We ran DFT (r2SCAN) on monticellite (CaMgSiO4) (Pnma) and found that its electronic permittivity by r2SCAN is 2.75. When Cu2ZnSiSe4 (Pmn21) is calculated with DFT (r2SCAN), the electronic permittivity by r2SCAN is 8.01. When Ti2ON2 (#1) is calculated with DFT (r2SCAN), the electronic permittivity by r2SCAN is 9.98. When corundum-type Mg4Ta2O9 is calculated with DFT (r2SCAN), the electronic permittivity by r2SCAN is 3.59. We ran DFT (r2SCAN) on CuAu-ordered GaAlN2 (P-4m2) and found that its electronic permittivity by r2SCAN is 4.80. As measured, Al0.5Ga0.5N (alloy, P63mc) has an electronic permittivity of 4.4 (film, in the basal plane, infrared ellipsometry). When MgZn4Se5 (#82) is calculated with DFT (r2SCAN), the electronic permittivity by r2SCAN is 5.88. When Zn2GeSe4 (#82) is calculated with DFT (r2SCAN), the electronic permittivity by r2SCAN is 7.29. We ran DFT (r2SCAN) on CaSnGeO5 (C2/c) and found that its electronic permittivity by r2SCAN is 3.45. We ran DFT (r2SCAN) on CaGa6Te10 (#5) and found that its electronic permittivity by r2SCAN is 8.25. We ran DFT (r2SCAN) on Ge4SiS6 (#9) and found that its electronic permittivity by r2SCAN is 7.43. When Zn3In2O6 (#1) is calculated with DFT (r2SCAN), the electronic permittivity by r2SCAN is 4.39. We ran DFT (r2SCAN) on Cu2MgIn2S5 (#8) and found that its electronic permittivity by r2SCAN is 7.29. When YWB4 (#55) is calculated with DFT (r2SCAN), the electronic permittivity by r2SCAN is 29.27. When BaIn2Sb4 (#62) is calculated with DFT (r2SCAN), the electronic permittivity by r2SCAN is 20.21. We ran DFT (r2SCAN) on MgCd7O8 (P3m1) and found that its electronic permittivity by r2SCAN is 5.64. When SiS (#63) is calculated with DFT (r2SCAN), the electronic permittivity by r2SCAN is 7.05. We ran DFT (r2SCAN) on BaInAlTe4 (#125) and found that its electronic permittivity by r2SCAN is 6.64. We ran DFT (r2SCAN) on ScNb2O6 (#14) and found that its electronic permittivity by r2SCAN is 6.82. When MgHgO2 (#166) is calculated with DFT (r2SCAN), the electronic permittivity by r2SCAN is 4.84. When SrMg2F6 (P-31m) is calculated with DFT (r2SCAN), the electronic permittivity by r2SCAN is 1.96. We ran DFT (r2SCAN) on Zn4SeS3 (#215) and found that its electronic permittivity by r2SCAN is 5.66. When Mg3ZnO4 (I4/mmm) is calculated with DFT (r2SCAN), the electronic permittivity by r2SCAN is 3.40. When In6MoO12 (#148) is calculated with DFT (r2SCAN), the electronic permittivity by r2SCAN is 5.19. When MgZn2S3 (#9) is calculated with DFT (r2SCAN), the electronic permittivity by r2SCAN is 4.80. When Cu2C6N5H4Br (#9) is calculated with DFT (r2SCAN), the electronic permittivity by r2SCAN is 4.36. When MgCd2ZnTe4 (#82) is calculated with DFT (r2SCAN), the electronic permittivity by r2SCAN is 6.80. We ran DFT (r2SCAN) on BaSi6N8 (#44) and found that its electronic permittivity by r2SCAN is 4.43. When GeSiSe3 (#12) is calculated with DFT (r2SCAN), the electronic permittivity by r2SCAN is 7.35. We ran DFT (r2SCAN) on SnWO4 (#33) and found that its electronic permittivity by r2SCAN is 6.38. We ran DFT (r2SCAN) on Bi2MgTiO6 (#14) and found that its electronic permittivity by r2SCAN is 6.52. When Ca3InN3 (P63/m) is calculated with DFT (r2SCAN), the electronic permittivity by r2SCAN is 6.66. When Nb2O5 (C2) is calculated with DFT (r2SCAN), the electronic permittivity by r2SCAN is 6.25.